First-principles data

tetragonal MnCuAs (P4/nmm), +1.5% biaxial strain in the (001) plane by DFT (PBE) → unit-cell parameter a 3.739 angstrom, c lattice constant 6.350 angstrom, density 7.235 g cm⁻³, mean nearest-neighbour distance 2.465 angstrom, shortest Mn–X distance (X in the first shell) 2.427 angstrom, maximum first-shell bond length around manganese 2.889 angstrom; vs observed: MnCuAs (P4/nmm): a = 3.82, c = 6.318 Å (film, X-ray diffraction)
nickel disilicide (Fm-3m), -2% uniaxial strain along [111] by DFT (PBEsol) → near-Fermi-level density of states (DOS, window half-width ≈ 0.2 eV) 0.301 states/eV per atom, Fermi velocity averaged over the Fermi surface 6.400 10⁵ m/s, strain energy per atom 3.643 meV per atom, uniaxial normal stress (compression negative) -4.499 GPa
Nb2ZrHfSi4 (Pmmm), at 6 GPa by DFT (PBEsol) → maximum first-shell bond length around silicon 2.993 angstrom, relative change in volume ΔV/V_0 -3.824 %
MoLiSe2 (R-3m) by r2SCAN meta-GGA → density 6.052 g cm⁻³, mean nearest-neighbour distance 2.616 angstrom, unit-cell parameter a 3.471 angstrom, c lattice constant 20.58 angstrom, mean bond length between the Se site and its 6 nearest neighbours 2.638 angstrom
HfSn3O8 (I-42m) by HSEsol → computed VBM–CBM gap 3.2 eV
Nb2CSi (R-3m) by DFT (PBE) → near-Fermi-level density of states (DOS, window half-width ≈ 0.2 eV) 0.661 states/eV per atom, Fermi velocity averaged over the Fermi surface 4.993 10⁵ m/s
Sc3GaGe (Pm-3m) by PBE+rVV10L → polycrystalline longitudinal elastic wave velocity v_l 5.462 km/s, isotropic aggregate V_S 3.204 km/s, elastic Debye temperature θ_D 361.7 K
ZnCdMg2O4 (P3m1), +2.4% biaxial strain in the (11-20) plane by PET-OMat-S (machine-learned potential) → V/N 14 Å3/atom
Mo3W2Nb (C2/m), +0.8% biaxial strain in the (010) plane by r2SCAN meta-GGA → unit-cell parameter a 9.599 angstrom, b lattice parameter 4.477 angstrom, c lattice constant 5.545 angstrom, density 12.76 g cm⁻³, mean nearest-neighbour distance 2.747 angstrom, shortest W–X distance (X in the first shell) 2.734 angstrom
B11 CuTi, -2% uniaxial strain along [001] by PET-OMAD-S (machine-learned potential) → strain energy per atom 2.465 meV per atom, uniaxial normal stress (compression negative) -2.944 GPa
zinc silicon nitride (R3m) by DFT (PBEsol) (remark: doubtful) → average electronic part of the relative permittivity 6.070, n_avg (long-wavelength limit, mean over directions) 2.464; vs observed: ZnSiN2 (Pna21): refractive index = 2.18 (film, at 676.4 nm, in the basal plane, TM guided mode, assumed to be n_y)
ScLaBr4Cl2 (Pm), -0.75% uniaxial strain along [001] by PW91 (remark: doubtful: the cell may not be fully relaxed) → harmonic mean of the directional hole effective masses 2.212 m_0
SnTi2PbS6 (P4/mmm) by DFT (PBE) → V/N 22 Å3/atom
rutile germania by PBEsol+D3(BJ) → G_H 65.48 GPa, VRH Young's modulus 178.1 GPa, second-order elastic constant C11 213.3 GPa, second-order elastic constant C12 211.8 GPa, second-order elastic constant C13 157.0 GPa; vs observed: shear modulus = 150 GPa (tetragonal, isotropic average), Young's modulus = 378 GPa (tetragonal, isotropic average), C11 = 337.2 GPa (single crystal, ultrasonics), C12 = 188.2 GPa (rutile structure, 298 K), C13 = 187.4 GPa (single crystal, ultrasonics)
HfSi2N4 (Cc), -2.4% uniaxial strain along [100] by DFT (PBE) → harmonic mean of the directional hole effective masses 2.277 m_0, strain energy per atom 5.281 meV per atom, uniaxial normal stress (compression negative) -6.523 GPa
Na2PdI6 (I4/mmm) by MACE-MPA-0 (machine-learned potential) (remark: doubtful: it relaxed to a cell whose proportions differ from the given one's by over 8%) → formation energy per atom -0.7 eV/atom
Hf2YLaO7 (Imma), +1% biaxial strain in the (100) plane by PBE0@PBE → computed VBM–CBM gap 6.2 eV
tantalum digermanide (I4/mmm) by PBE+SOC → near-Fermi-level density of states (DOS, window half-width ≈ 0.2 eV) 0.271 states/eV per atom, Fermi velocity averaged over the Fermi surface 7.802 10⁵ m/s
Sn3ZrS8, 2D sheet, -1.5% uniaxial strain in its plane, at right angles to a shortest lattice vector by DFT-LDA (remark: doubtful: the differences between the cells may be largely numerical noise or rounding) → harmonic mean of the directional hole effective masses 0.363 m_0
C14 Os2Zr, +2.4% biaxial strain in the (0001) plane, other dimensions held by DFT (PBEsol) → near-Fermi-level density of states (DOS, window half-width ≈ 0.4 eV) 0.964 states/eV per atom, strain energy per atom 36.99 meV per atom, half-trace of the in-plane stress tensor (compression negative) 13.96 GPa
ZrTi3O8 (C2/m), -2% biaxial strain in the (001) plane by DFT (PBE) → computed minimum vertical band gap 2.180 eV
AlInO3 (P6_3/mmc), +1% biaxial strain in the (0001) plane by rSCAN → computed minimum vertical band gap 3.217 eV
niobium phosphide (P-6m2) by r2SCAN meta-GGA → computed VBM–CBM gap 0.0 eV; vs observed: NbP (non-centrosymmetric tetragonal, I41md): band gap = 0 eV (metallic, no gap)
ordered GaP0.4As0.6 (R3m) by DFT (PBE) → formation energy per atom -0.4 eV/atom